First-principles data

Crystal  Symmetry  System  Method  Remark  Highest-frequency Γ mode without LO–TO splitting [cm-1]  measured
Y3N2  R-3m, rhombohedral  -  r²SCAN+D3(BJ)  without LO-TO splitting  453  -
Pb2SnF8  C2/m  -  hybrid DFT (HSE06)  without LO-TO splitting  582  -
Al2BiAsTe4  P2/m  -  DFT (LDA)  without LO-TO splitting  235  -
Pb2Cu2ScCa  P-3m1, trigonal  +0.5% biaxial strain parallel to (0001)  DFT (PBEsol)  without LO-TO splitting  216  -
CdCaAsH  P63mc, hexagonal  [11-20] axis strained uniaxially by +1%  r²SCAN+D3(BJ)  without LO-TO splitting  1381  -
Ta5W2  R-3m  -  EAM (force field)  without LO-TO splitting  168  -
α-ZrBaP2O8  C2/m, monoclinic  -  r²SCAN+D3(BJ)  without LO-TO splitting  1195  -
SnCoMnTi  F-43m, cubic  -1.5% biaxial strain parallel to (001)  hybrid DFT (HSE06)  without LO-TO splitting  304  -
Al4N3P  Pmm2  -  HSEsol  without LO-TO splitting  715  -
AgMoFr2Cl6  Fm-3m, cubic  -  DFT (r2SCAN)  without LO-TO splitting  297  -
Al2TiSi  I4/mmm, tetragonal  in the ZrAl2Si lattice  DFT (PBEsol)  without LO-TO splitting  332  -
NiAs-type CuSn  -  -  DFT (LDA)  without LO-TO splitting  240  -
MgC2  P42/mnm, tetragonal  -  DFT (r2SCAN)  without LO-TO splitting  1978  -
VSCl  C2/m  -  r²SCAN+D3(BJ)  doubtful; without LO-TO splitting  434  -
TaRhNi4  F-43m  -1.5% biaxial strain in the (001) plane  DFT (r2SCAN)  without LO-TO splitting  448  -
HfSrSb  I4/mmm, tetragonal  -  DFT (PBEsol)  without LO-TO splitting  162  -
Nb4W2C5Si  P3m1, trigonal  -  PET-OMat-S (machine-learned potential)  without LO-TO splitting  680  -
ordered Mg0.75Zn0.25Se  P-43m, cubic  -  AM05  without LO-TO splitting  302  -
In4As2NP  Cm  +3% uniaxial strain along [001], other dimensions held  DFT (r2SCAN)  without LO-TO splitting  438  -
SnSi3  Pmmn  -2.25% biaxial strain in the (010) plane  DFT (PBEsol)  without LO-TO splitting  499  -
ZrCdIn2  P4/mmm  -  hybrid DFT (HSE06)  without LO-TO splitting  186  -
AlZnAsSe  R3m, rhombohedral  -  PET-OMAD-S (machine-learned potential)  without LO-TO splitting  364  -
Ba2NiLi  R3m  -  DFT (r2SCAN)  without LO-TO splitting  313  -
PbRu  Pm-3m, cubic  in the RuSn lattice  DFT (r2SCAN)  without LO-TO splitting  174  -
Ba3Au2Hg2As4  P-3m1  -  DFT (PBEsol)  without LO-TO splitting  154  -
HfCo2Si2  I4/mmm, tetragonal  -  DFT (PBEsol)  without LO-TO splitting  533  -
3R-MoS2  R3m  -  PET-MAD-S 1.6+D3(BJ) (machine-learned potential)  without LO-TO splitting  439  MoS2 (P63/mmc): highest zone-centre phonon 470 cm⁻¹ (300 K, infrared reflectivity)
TaNaK2O8  I-42m, tetragonal  -  DFT (PBEsol)  without LO-TO splitting  889  -
NaRbSe  P4/nmm, tetragonal  -  DFT (r2SCAN)  without LO-TO splitting  200  -
ordered Sn0.2Si0.4Ge0.4  Cm, monoclinic  -  PET-OMAD-S (machine-learned potential)  without LO-TO splitting  387  -
eta-Sn4Au  Ccce, orthorhombic  [001] axis strained by +1.6%, remaining dimensions unchanged  DFT (r2SCAN)  without LO-TO splitting  130  -
CoYSi  P4/nmm, tetragonal  -  DFT (r2SCAN)  without LO-TO splitting  370  -